Formula	Symmetry	Case	Method	Remark	Result	expt.
rock salt rubidium fluoride	Fm3̄m	-	PBE0	-	volume 23.0 Å3/atom	volume = 22.43 Å³/atom (diffraction)
Pd₅CdTe₂	I4/mmm	without spin polarization	r²SCAN	-	theoretical density 9.08 g/cc; atomization energy per atom 3.62 eV per atom; N(EF) 0.63 per eV per atom	-
BaGe₆	Cmcm	-	r2SCAN, for the best-conducting or the mean polarisation	above a zero of ε1 at 1.51 eV that is too damped to count	ħω_p of the lowest plasmon (most conductive polarisation or polarisation average) 12.96 eV	-
CoBe₃	I4/mmm	-	r²SCAN	-	theoretical density 4.29 g/cc; decomposition energy (negative if stable) 37 meV atom⁻¹; atomization energy per atom 4.22 eV per atom; N(EF) 0.25 per eV per atom	-
LiAu₂	I4/mmm	-	PBEsol	-	electron-phonon resistivity at 300 K 3.8 uOhm cm	-
Cs₃BN₂	P2₁/c	-	r2SCAN+rVV10	-	theoretical density 4.73 g/cc; decomposition energy (negative if stable) -41 meV atom⁻¹; atomization energy per atom 3.62 eV per atom	-
tantalum dioxide fluoride (TaO₂F)	P4/mmm	-	r²SCAN	-	volume 15.1 Å3/atom	-
In₃NbMoS₄	P3m1	-	vdW-DF3-opt2	-	ΔHf -0.71 eV per atom	-
Li₂Ca₂(CO₃)₃	C2	-	r²SCAN	-	highest Γ-point phonon frequency without LO–TO splitting 1479 cm-1; position of the strongest IR band 1403 cm-1; IR intensity ratio I_max/ΣI 21 %; integrated intensity of the strongest infrared band 2327 km/mol per formula unit; total IR intensity per unit volume 61.86 km/mol per Å³	-
RbCd₄As₃	P4/mmm	-	r2SCAN+rVV10	-	volume 26.4 Å3/atom	RbCd4As3 (R-3m): volume = 26.70 Å³/atom (200 K, diffraction)
barium diiodide (BaI₂)	Pmn2₁	-	r2SCAN+rVV10	-	decomposition energy (negative if stable) 50 meV atom⁻¹	-
LaScS₂	R3̄m	-	r²SCAN	-	net magnetic moment μ 0.00 Bohr magnetons per atom	-
LiHfS2	R3m	-	PBEsol	-	volume 16.7 Å3/atom	-
germanium(IV) oxide (GeO₂)	I4̄2d	-	r²SCAN	-	ε∞ 2.62; minimum optical vibrational frequency 151 cm-1; maximum zone-center phonon frequency with LO-TO splitting 956 cm-1; wavenumber span over which the real part of the dielectric function ε1 is negative, within 770 to 1250 cm⁻¹ 85 cm-1	GeO2 (P42/mnm): electronic permittivity = 4.4 (along c)
cadmium dithiocyanate (Cd(SCN)₂)	P2₁/c	-	r²SCAN	-	net magnetic moment μ 0.00 Bohr magnetons per atom	-
Rb₂TeI₂Cl₄	I4/m	-	r2SCAN+rVV10	-	static dielectric constant ε0 7.3	-
NaLaO2	I41/amd	-	GW (G0W0@r2SCAN)	-	theoretical band gap 5.34 eV	-
BPS4	I222	-	HSE06+D3	-	theoretical lowest direct bandgap 3.39 eV; theoretical density 2.25 g/cc; decomposition energy (negative if stable) -43 meV atom⁻¹	density = 2.12 g/cm³ (α, orthorhombic, calculated from measured lattice parameters, X-ray); BPS4 (alloy, Ibam): band gap = 3.3 eV (UV-vis-NIR spectroscopy)
titanium(III) oxyfluoride (TiOF)	Pmmn	-	rev-vdW-DF2	-	theoretical density 3.97 g/cc; decomposition energy (negative if stable) 88 meV atom⁻¹; N(EF) 0.50 per eV per atom	TiOF (rutile, P42/mnm): density = 4.22 g/cm³ (X-ray density, X-ray cell)
K₂Mo₄O₁₃	P6	-	r²SCAN	without LO-TO splitting	maximum zone-center phonon frequency (no LO-TO splitting) 960 cm-1	-
SbTeCl9	P63	-	r2SCAN+D4	-	theoretical band gap 2.37 eV	-
KPt₇(CN)₁₅	C2	-	HSE06, on the structure from r2SCAN, of the electrons alone, at long wavelengths	-	birefringence Δn calculated with HSE06 0.506; refractive index from the HSE06 hybrid functional 1.793	-
CsSb(CO3)F2	P21	-	at 0 K, r2SCAN	-	max. clamped EO coefficient rij 4.45 pm/V; maximum clamped n³r/ε (ε along the applied field) 2.56 pm/V; constant-strain EO figure of merit n³r in the most favorable direction 19.5 pm/V	-
Ge2O3	R-3	-	HSE06	-	theoretical lowest direct bandgap 4.51 eV	-